{"formula": "Na3Cl2Br", "sg": "P-6m2, no. 187", "xc": "GW (G₀W₀@PBE)", "computed smallest direct gap [eV]": 6.467}
{"formula": "GeS", "case": "sheet", "xc": "GGA-PBE", "ionization potential [eV]": 5.1}
{"formula": "GaP", "sg": "R-3m, no. 166", "case": "(11-20) plane strained biaxially by +2%, remaining dimensions unchanged", "measured": "unstrained GaP (F-43m): electronic permittivity = 9.04 (300 K); unstrained GaP (sphalerite, F-43m): refractive index = 3.37", "xc": "GGA-PBEsol", "remark": "doubtful", "mean electronic relative permittivity": 13.12, "long-wavelength refractive index (mean over directions)": 3.622}
{"formula": "In3Sb", "sg": "Pmm2, no. 25", "case": "biaxially strained by -1.2% in the (100) plane", "xc": "LDA", "mean in-plane stress, positive in tension [GPa]": -1.100}
{"formula": "GaAlN2", "sg": "P3m1", "case": "+1.5% biaxial strain in the (11-20) plane", "xc": "GW (G₀W₀@PBE)", "computed band gap [eV]": 3.7}
{"formula": "stannite-type Cu2ZnGeSe4", "case": "(001) plane strained biaxially by +3%, remaining dimensions unchanged", "xc": "MACE-MPA-0 (machine-learned potential)", "energy relative to the unstrained cell [meV/atom]": 14.97, "mean in-plane stress, positive in tension [GPa]": 3.298}
{"formula": "gupeiite (Fe3Si)", "measured": "saturation moment per atom = 1.2 μB (DO3, extrapolated to 0 K)", "xc": "GGA-PBEsol", "magnetic moment [μB/atom]": 1.2}
{"formula": "Zr2InB", "sg": "P6_3/mmc, no. 194", "case": "+4.5% [11-20]/[1-100] shear strain", "xc": "LDA", "computed band gap [eV]": 0.0}
{"formula": "BiFeO3", "sg": "P4mm, no. 99", "case": "biaxially strained by -0.8% in the (001) plane", "xc": "rev-vdW-DF2", "remark": "doubtful", "hole mass (harmonic mean over directions) [m_e]": 1.692}
{"formula": "CdMnTe2", "sg": "R3m", "measured": "CdMnTe2 (alloy, F-43m): band gap = 2.1 eV (293 K, optical absorption edge)", "xc": "HSE", "remark": "not the ground state", "computed band gap [eV]": 1.5}
{"formula": "Ge5Si3", "sg": "Pmm2, no. 25", "case": "uniaxially strained by +1.5% along [100]", "xc": "GGA-PBEsol", "volume [Å³/atom]": 22}
{"formula": "Ag2PdGe", "sg": "P3m1", "case": "at 5 GPa", "xc": "vdW-DF2", "volume [Å³/atom]": 18}
{"formula": "SnSrHfTiO6", "sg": "Pmm2, no. 25", "xc": "GGA-PBEsol", "remark": "doubtful", "electron effective mass [m_e]": 0.83}
{"formula": "W2STe3", "sg": "P3m1, no. 156", "xc": "rev-vdW-DF2", "volume [Å³/atom]": 23}
{"formula": "WAsO4", "sg": "I4_1/a, no. 88", "xc": "PET-OMat-S (machine-learned potential)", "lowest optical phonon at the zone centre (negative if imaginary) [cm⁻¹]": 31.77}
{"formula": "Ba2FeVO6", "sg": "P4/mmm, no. 123", "xc": "CHGNet 0.3.0 (machine-learned potential)", "volume [Å³/atom]": 13}
{"formula": "BaCuCoAs2", "sg": "I-4m2, no. 119", "case": "biaxially strained by -2% in the (001) plane", "xc": "GGA-PBE", "lattice constant a [Å]": 4.050, "lattice constant c [Å]": 12.54, "density [g/cm³]": 6.614, "mean distance to the nearest neighbour [Å]": 2.596, "shortest distance from Cu to its first shell of neighbours [Å]": 2.391, "longest distance from Cu to its first shell of neighbours [Å]": 2.391}
{"formula": "CdV2P4O14", "sg": "P-1, no. 2", "xc": "PBE0", "computed band gap [eV]": 3.8}
{"formula": "antiperovskite Sc3BIn", "sg": "Pm-3m", "xc": "LDA", "density of states within about 0.2 eV of the Fermi level [states/eV per atom]": 0.979, "shear modulus (Hill average) [GPa]": 56.84, "Young's modulus (Hill average) [GPa]": 140.1, "elastic constant C11 [GPa]": 167.6, "elastic constant C12 [GPa]": 47.00, "elastic constant C44 [GPa]": 54.65}
{"formula": "Sr2ZrTiO6", "sg": "Amm2, no. 38", "xc": "GGA-PBE", "volume [Å³/atom]": 14}
{"formula": "Cd5Zn3S8", "sg": "Cm, no. 8", "xc": "MACE-MPA-0+D3(BJ) (machine-learned potential)", "remark": "without LO-TO splitting", "highest zone-center phonon [cm-1]": 321}
{"formula": "Cd2InGaO5", "sg": "P6_3/mmc, no. 194", "case": "biaxially strained by -0.8% in the (10-10) plane", "xc": "GGA-PBE", "energy relative to the unstrained cell [meV/atom]": 0.973, "mean in-plane stress, positive in tension [GPa]": -1.273}
{"formula": "Ga5P2As3", "sg": "R3m, no. 160", "case": "uniaxially strained by +0.75% along [11-20]", "xc": "PBE+D3(BJ)", "electron effective mass [m_e]": 0.06}
{"formula": "Al4P2AsSb", "sg": "Cm", "case": "-3% uniaxial strain along [010]", "xc": "GFN1-xTB (tight binding)", "volume [Å³/atom]": 22}
{"formula": "KGaSe2", "sg": "I-42d", "case": "+2.4% biaxial strain in the (001) plane, other dimensions held", "xc": "r²SCAN", "energy relative to the unstrained cell [meV/atom]": 8.215, "mean in-plane stress, positive in tension [GPa]": 1.876}
{"formula": "B4 MgS", "xc": "HSEsol", "computed smallest direct gap [eV]": 4.420}
{"formula": "SiC", "sg": "P3m1, no. 156", "measured": "SiC (24-layer polytype, R3m): volume = 10.37 Å³/atom (diffraction)", "xc": "non-SCC DFTB (tight binding)", "volume [Å³/atom]": 11}
{"formula": "TlV3O2F6", "sg": "P2_1/c, no. 14", "xc": "PBE+U", "magnetic moment [μB/atom]": 0.5}
{"formula": "MoSi2C3", "sg": "P3m1", "case": "+1% biaxial strain in the (0001) plane", "xc": "WC", "volume [Å³/atom]": 11}
{"formula": "WS3", "sg": "P4/ncc, no. 130", "xc": "GGA-PBE", "remark": "doubtful: it includes the strain energy of another functional's geometry", "formation energy [eV/atom]": -0.4}
{"formula": "WOS", "sg": "Cmmm, no. 65", "case": "uniaxially strained by +2% along [100]", "xc": "GGA-PBEsol", "lattice constant a [Å]": 7.039, "lattice constant b [Å]": 8.420, "lattice constant c [Å]": 2.885, "density [g/cm³]": 9.007, "mean distance to the nearest neighbour [Å]": 2.133, "shortest distance from S to its first shell of neighbours [Å]": 2.331}
{"formula": "TiNb2N3", "sg": "C2/m, no. 12", "case": "biaxially strained by -2.4% in the (001) plane", "xc": "PET-OMat-S (machine-learned potential)", "energy relative to the unstrained cell [meV/atom]": 13.46, "mean in-plane stress, positive in tension [GPa]": -8.495}